Calculated properties

rutile RuO2, at 1.5 GPa
functional: PET-MAD-S 1.6 (machine-learned potential)
atomic volume: 10 Å³/atom
observed: RuO2 (P42/mnm) at ambient pressure: volume 10.45 Å³/atom (diffraction)

barium strontium tantalum oxide (Ba3SrTa2O9) in P-3m1, No. 164, biaxially strained by -0.8% in the (11-20) plane
functional: GGA-PBEsol
atomic volume: 15 Å³/atom
observed: unstrained Ba3SrTa2O9 (P63/mmc): volume 16.34 Å³/atom (diffraction)

lanthanum titanium silicide (LaTiSi2) in Pmn2_1, No. 31
functional: PET-OMAD-S (machine-learned potential)
atomic volume: 19 Å³/atom

15R-SiC
functional: GGA-PBEsol
atomic volume: 11 Å³/atom
observed: SiC (P3m1): volume 10.35 Å³/atom (diffraction)